Within PET-MAD-S 1.6 (machine-learned potential), Nb2O2F3 (C2/c) (+1% biaxial strain in the (001) plane) is found to have a volume of 13.0 Å³/atom. Experiment gives unstrained Nb2O2F3 (C2/c) a volume of 12.79 Å³/atom (296 K, diffraction).

Within r²SCAN, tetragonal KBiZr2O6 (I-42m, tetragonal) is found to have a volume of 13.7 Å³/atom.

YSc6AlN8 (Pm) was studied in LDA, where its volume equals 11.0 Å³/atom.

Within LDA, orthorhombic Ti3Pt2CuAl6 (Imm2, orthorhombic) is found to have a volume of 14.5 Å³/atom.